Simulation summary

Compound & Space group & System & Functional & Remark & Result & observed \\
\hline
La4Se3S2O2 & Amm2, no. 38 & under 0.5 GPa & DFT (PBE) & - & cell parameter a 9.745 angstrom; unit-cell parameter b 4.197 angstrom; unit-cell edge length c 13.74 angstrom; mass density 5.252 g/cm³; average nearest-neighbor distance ⟨dNN⟩ 2.568 angstrom; smallest first-neighbour distance of sulfur 2.614 angstrom & - \\
4H-SiC & P6_3mc, no. 186 & (0001)-plane biaxial strain: +4.5% & PET-OMat-S (machine-learned potential) & - & V/N 11.4 A^3/atom & unstrained SiC (R3m): volume = 10.34 Å³/atom (diffraction) \\
trigonal K2GeF6 & - & -0.5% [0001] uniaxial strain & r2SCAN meta-GGA & - & V/N 13.9 A^3/atom & unstrained K2GeF6 (P-3m1): volume = 14.13 Å³/atom (diffraction) \\
HfZr3Se8 & P-4m2, no. 115 & - & HSE06@PBE & doubtful: the step to a band edge, which was taken from another method's bands, may not hold here & calculated smallest valence-to-conduction band gap at the same k-point 1.191 eV & - \\
Sr2RuSnO6 & I4/m, no. 87 & - & DFT (PBEsol) & - & electronic density of states near the Fermi level (within about 0.2 eV) 0.489 states/eV per atom; spin polarization around the Fermi energy -99.73 % & - \\
ZrSiO4 & P4/nbm, no. 125 & - & PBE+U+D3(BJ)-ATM & - & V/N 9.8 A^3/atom & ZrSiO4 (I41/amd): volume = 10.90 Å³/atom (diffraction) \\
BaAg2Se2 & I4/mmm & - & DFT (PBEsol) & - & Hill-averaged shear modulus GH 22.26 GPa; Young's modulus (Voigt–Reuss–Hill average) 59.13 GPa; elastic tensor component C11 96.45 GPa; elastic tensor component C12 33.94 GPa; elastic tensor component C13 41.18 GPa & - \\
GaAlNP & Pmm2 & - & DFT (PBEsol) & - & V/N 15.1 A^3/atom & - \\
BaCaRu2O6 & Imm2, no. 44 & - & SevenNet-0 (machine-learned potential) & without LO-TO splitting & highest phonon wavenumber at q = 0 (without LO–TO splitting) 511 cm-1 & - \\
Sr2ZrSnO6 & Fm-3m & on the lattice of Ba2ZrSnO6 & B3LYP & - & calculated band gap Eg 5.91 eV & - \\
Co5Pd3 & C2/m, no. 12 & [010] axis strained by -4.5%, remaining dimensions unchanged & PET-OMat-S (machine-learned potential) & - & elastic strain energy 28.17 meV/atom; tension-positive uniaxial stress -16.91 GPa & - \\
NiVAsO6 & Cc, no. 9 & - & DFT (PBE) & - & largest local spin magnetic moment μ_spin 1.535 Bohr magnetons & - \\